Simulation summary

MACE-MPA-0+D3(BJ) (machine-learned potential) run on trigermanium tetranitride (Ge₃N₄) (I4̄3d) finished: atomic volume = 11.6 A^3/atom
GGA-PBEsol run on zirconium(III) nitride (ZrN) (P6₃/mmc), ε_biax = +3% in the (0001) plane finished: atomic volume = 12.4 A^3/atom [experimental value: unstrained ZrN (Fm-3m): volume 11.99 Å³/atom (diffraction)]